Task: estimate the DFT (PBEsol) result for RuIr2 intermetallic (space group I4/mmm, tetragonal) (keeping the RuPt2 lattice).
Answer: theoretical VBM–CBM gap 0.0 eV

Q: What does RS-DDH give for AlScB2N4 (space group Pm, monoclinic)?
A: The theoretical VBM–CBM gap is 3.8 eV.

Measurements on WSe2 (phase not stated) find a band gap of 1.2 eV (layer-type structure).
Task: estimate the HISS result for 3R-tungsten diselenide.
Answer: theoretical VBM–CBM gap 1.6 eV

Task: estimate the DFT (LDA) result for HfZrCu intermetallic (space group P4/mmm, tetragonal) (keeping the HfTiCu lattice).
Answer: theoretical VBM–CBM gap 0.0 eV

Task: estimate the hybrid DFT (HSE06) result for AlBN2 (space group Pmc21, orthorhombic) (at 6 GPa).
Answer: theoretical VBM–CBM gap 5.6 eV

In experiments on SrO (Fm-3m), the band gap is 6.0 eV (NaCl type, approximate).
Task: estimate the PBEsol+D3 result for rock-salt strontium oxide.
Answer: theoretical VBM–CBM gap 3.2 eV

Measurements on CsMgCl3 (P63/mmc) at ambient pressure find a band gap of 8.5 eV.
Task: estimate the rSCAN result for cubic perovskite cesium magnesium chloride (space group Pm-3m, cubic) (at 2 GPa).
Answer: theoretical VBM–CBM gap 5.2 eV

Measurements on unstrained GaS (phase not stated) find a band gap of 2.5 eV (indirect, bulk).
Q: What does AM05 give for GaS (space group Pnnm) (+2% uniaxial strain along [100])?
A: The theoretical VBM–CBM gap is 1.7 eV.

Task: estimate the hybrid DFT (HSE06) result for Al2InNiZn2Ti3 (space group Amm2, orthorhombic).
Answer: theoretical VBM–CBM gap 0.0 eV

Task: estimate the DFT (PBEsol) result for RaP2O6 (space group P-31m, trigonal) (keeping the RaAs2O6 lattice).
Answer: theoretical VBM–CBM gap 3.4 eV

Task: estimate the DD-r2SCANH result for sinoite (disilicon dinitride oxide) ((100) in-plane biaxial strain of -0.8%).
Answer: theoretical VBM–CBM gap 8.2 eV

Experiment gives GaAs0.75Sb0.25 (alloy, F-43m) a band gap of 1.08 eV (film, 300 K, photoemission).
Q: What does PBEsol+D3(BJ) give for Ga4As3Sb (space group I-42m)?
A: The theoretical VBM–CBM gap is 0.4 eV.

Q: What does hybrid DFT (HSE06) give for ZrSrO2Se (space group P4mm, tetragonal)?
A: The theoretical VBM–CBM gap is 3.3 eV.

Q: What does vdW-DF3-opt2 give for AuAg3 (space group I4/mmm) (-2% biaxial strain in the (001) plane)?
A: The theoretical VBM–CBM gap is 0.0 eV.

Q: What does mBJ give for Au2CsPSe4 (space group I222, orthorhombic) (at 1.5 GPa)?
A: The theoretical VBM–CBM gap is 1.6 eV.

Task: estimate the hybrid DFT (HSE06) result for MgPt2Si2 (space group C2/m).
Answer: theoretical VBM–CBM gap 0.0 eV

Q: What does DFT (r2SCAN) give for ordered Cd0.8Mg0.2Se (space group I-4m2, tetragonal) (keeping the Cd4MgS5 lattice)?
A: The theoretical VBM–CBM gap is 1.7 eV.

Task: estimate the B1WC result for InGaAlVAs4 (space group Pm).
Answer: theoretical VBM–CBM gap 1.1 eV

Q: What does DSH give for monocalcium aluminate (space group P21/m, monoclinic)?
A: The theoretical VBM–CBM gap is 8.8 eV.

Q: What does hybrid DFT (HSE06) give for ZrVCSi (space group P-3m1)?
A: The theoretical VBM–CBM gap is 0.0 eV.

Task: estimate the hybrid DFT (HSE06) result for CaAuSb (calcium gold antimonide) (space group P63mc, hexagonal) (+1.2% axial strain in the [1-100] direction).
Answer: theoretical VBM–CBM gap 0.0 eV

Q: What does HISS+SOC give for Ba2CoZnN (space group P4/mmm)?
A: The theoretical VBM–CBM gap is 0.0 eV.

Task: estimate the optB88-vdW result for Fe2Al3 (space group P-3m1) (remark: not the ground state).
Answer: theoretical VBM–CBM gap 0.0 eV

Task: estimate the vdW-DF3-opt2 result for KAgCu2Br4 (potassium silver copper bromide) (space group I222, orthorhombic).
Answer: theoretical VBM–CBM gap 1.5 eV